We ran r2SCAN+D3(BJ) on ordered Hf<sub>0.8</sub>Zr<sub>0.2</sub>S<sub>0.2</sub>Te<sub>1.8</sub> [Cm] and found that its volume is 30.2 Å³ per atom.
We ran EAM (force field) on FeCo<sub>2</sub>Pd<sub>2</sub>Pt [Cm] and found that its volume is 13.1 Å³ per atom.
When Co2V2O7 (P21/c) is measured, the volume is 11.71 Å³/atom (diffraction). When Co<sub>2</sub>V<sub>2</sub>O<sub>7</sub> (cobalt pyrovanadate) [C2/m] is calculated with DFT-PBEsol, the volume is 11.4 Å³ per atom.
We ran DFT-PBEsol on BaAg<sub>2</sub>Bi<sub>2</sub> [P2<sub>1</sub>/m] and found that its volume is 28.2 Å³ per atom.
We ran SevenNet-l3i5+D3(BJ) (machine-learned potential) on Cd<sub>8</sub>O<sub>2</sub>SeS<sub>5</sub> [Pm] and found that its volume is 23.1 Å³ per atom.
When TiMoSi [P-62m] is calculated with DFT-PBEsol, the volume is 14.7 Å³ per atom.
When Pd<sub>3</sub>Se [Cmcm] is calculated with PET-OMat-S (machine-learned potential), the volume is 17.0 Å³ per atom.
We ran PET-OMat-S (machine-learned potential) on Zr3NbN3 [Cmcm] and found that its volume is 13.4 Å³ per atom.
When Nb3Au (Pm-3n) is measured, the volume is 17.73 Å³/atom (diffraction). When Nb<sub>3</sub>Au [Pm-3n] is calculated with MACE-MPA-0 (machine-learned potential), the volume is 17.8 Å³ per atom.
When ordered Hg<sub>0.4</sub>Mg<sub>0.6</sub>Se<sub>0.6</sub>Te<sub>0.4</sub> [Cm] is calculated with PET-OMat-S (machine-learned potential), the volume is 31.1 Å³ per atom.
When Sr<sub>2</sub>LaMg<sub>3</sub>Pd<sub>6</sub>Hg<sub>3</sub> [F222] is calculated with SevenNet-0 (machine-learned potential), the volume is 22.5 Å³ per atom.
When Pd2Te3 [R-3] is calculated with DFT-PBEsol, the volume is 23.4 Å³ per atom.
When ordered Cr<sub>3</sub>Sn<sub>0.75</sub>Si<sub>0.25</sub> [Fm-3] is calculated with hybrid DFT (HSE06), the volume is 12.7 Å³ per atom.
When ilmenite-type zinc metastannate [R-3] is calculated with DFT-PBEsol, the volume is 11.4 Å³ per atom.
We ran hybrid DFT (HSE06) on Ag4CdHgSn2S4Se4 [P1] and found that its volume is 26.5 Å³ per atom.
When Sr<sub>3</sub>Al<sub>2</sub>As<sub>4</sub> [C2/m] is calculated with DFT-PBEsol, the volume is 25.9 Å³ per atom.
When Ba<sub>3</sub>Hg<sub>2</sub>P<sub>4</sub> [C2/m] is calculated with PET-OMAD-S (machine-learned potential), the volume is 26.7 Å³ per atom.
We ran DFT-PBEsol on Sr<sub>3</sub>IrC<sub>3</sub>P<sub>2</sub>N [Pm] and found that its volume is 20.5 Å³ per atom.
When delta-Pd<sub>2</sub>Al<sub>3</sub> is calculated with r2SCAN+D3(BJ), the volume is 15.7 Å³ per atom.
We ran hybrid DFT (HSE06) on ordered FrBr<sub>0.4</sub>I<sub>0.6</sub> [C2/m] and found that its volume is 58.6 Å³ per atom.
We ran DFT-PBEsol on Ta2WGe6 [C222] and found that its volume is 15.5 Å³ per atom.
When BaHfSe3 [Cmcm] is calculated with hybrid DFT (HSE06), the volume is 29.6 Å³ per atom.
We ran MACE-MPA-0 (machine-learned potential) on La<sub>2</sub>Y<sub>2</sub>PtCu<sub>3</sub> [Pmm2] and found that its volume is 23.7 Å³ per atom.
When AlBAs<sub>2</sub> [R3m] is calculated with DFT (r2SCAN), the volume is 18.2 Å³ per atom.
When TiCu<sub>8</sub> [I4/mmm] is calculated with DFT-PBEsol, the volume is 11.9 Å³ per atom.
When In2F3 [C2/m] is calculated with DFT-PBEsol, the volume is 17.9 Å³ per atom.
When Fe4Co6Ni5Pd [P1] is calculated with EAM (force field), the volume is 11.4 Å³ per atom.
When MnCo<sub>2</sub>Al [Fm-3m] is calculated with MACE-MPA-0 (machine-learned potential), the volume is 11.7 Å³ per atom.
When VNi2 (Immm) is measured, the volume is 11.57 Å³/atom (diffraction). When VNi2 [C2/m] is calculated with MACE-MPA-0 (machine-learned potential), the volume is 11.6 Å³ per atom.
When LiSn<sub>3</sub>BiTe<sub>5</sub> [R3m] is calculated with DFT (r2SCAN), the volume is 31.8 Å³ per atom.
When UB2 (P6/mmm) is measured, the volume is 11.28 Å³/atom (diffraction). We ran PET-OMat-S (machine-learned potential) on UB<sub>2</sub> (uranium diboride) [P6/mmm] and found that its volume is 11.0 Å³ per atom.
We ran DFT-PBEsol on Cu<sub>2</sub>HfSe<sub>3</sub> [P2<sub>1</sub>/m] and found that its volume is 20.4 Å³ per atom.